First-principles data

According to DFT (PBEsol), LiTiSi$_{2}$O$_{6}$(001) (C2/c, No. 15) (5.0 Å slab) has a net magnetic moment μ of 0.10 μ_B/atom.
According to DFT (PBEsol), a (110) slab of FeCo$_{5}$Al$_{4}$ (around 8 angstroms thick, outermost aluminum swapped out for gallium) has a net magnetic moment μ of 0.51 μ_B/atom.
At the PBEsol+SOC level, Fe5Co4Ni (P4/m) shows a net magnetic moment μ of 2.10 μ_B/atom. In experiments on Fe5Co4Ni (alloy, Im-3m), the saturation moment per atom is 2.126 μB (300 K, VSM saturation at room temperature).
According to DFT (r2SCAN), GdAg$_{2}$ (I4/mmm, No. 139) has a net magnetic moment μ of 2.43 μ_B/atom.